r2SCAN+rVV10 run on rhombohedral K2Ga2As2O7 (R-3m) finished: average volume per atom = 17.3 Å^3/atom
DFT-r2SCAN run on tetragonal ordered Zr0.5Ti0.5Nb4 (P4/mmm) finished: average volume per atom = 18.4 Å^3/atom
DFT-r2SCAN run on cubic ScMnFe4 (F-43m) finished: average volume per atom = 14.0 Å^3/atom
DFT-r2SCAN run on tetragonal barium yttrium tantalate finished: average volume per atom = 15.1 Å^3/atom
DFT-r2SCAN run on Cs2Cd3As3 (P4/nmm) finished: average volume per atom = 30.6 Å^3/atom
DFT-r2SCAN run on tetragonal Ba3Ni4P4H2 (I4/mmm) finished: average volume per atom = 18.9 Å^3/atom
DFT-PBEsol run on CaCuH3 (Pm-3m) finished: average volume per atom = 9.1 Å^3/atom
DFT-r2SCAN run on Li2Cd2In (P4/mbm) finished: average volume per atom = 19.9 Å^3/atom
DFT-r2SCAN run on rhombohedral Tc3As7 (R3) finished: average volume per atom = 18.5 Å^3/atom
rev-vdW-DF2 run on orthorhombic NH4In2I3 (Cmm2) finished: average volume per atom = 22.5 Å^3/atom
r2SCAN+rVV10 run on monoclinic boron oxide (C2) finished: average volume per atom = 10.8 Å^3/atom [lab value: B2O3 (P3121): volume 9.05 Å³/atom (diffraction)]
DFT-r2SCAN run on cubic Pd4Be3Al (Im-3m) finished: average volume per atom = 12.1 Å^3/atom
r2SCAN+rVV10 run on Tl2BaBr4 (Pmmn) finished: average volume per atom = 33.7 Å^3/atom
DFT-r2SCAN run on orthorhombic ScHf2S4 (Amm2) finished: average volume per atom = 19.1 Å^3/atom
DFT-r2SCAN run on monoclinic Si3O4NCl (Cm) finished: average volume per atom = 13.5 Å^3/atom
DFT-r2SCAN run on tetragonal Ca3BN4 (P4/mmm) finished: average volume per atom = 14.1 Å^3/atom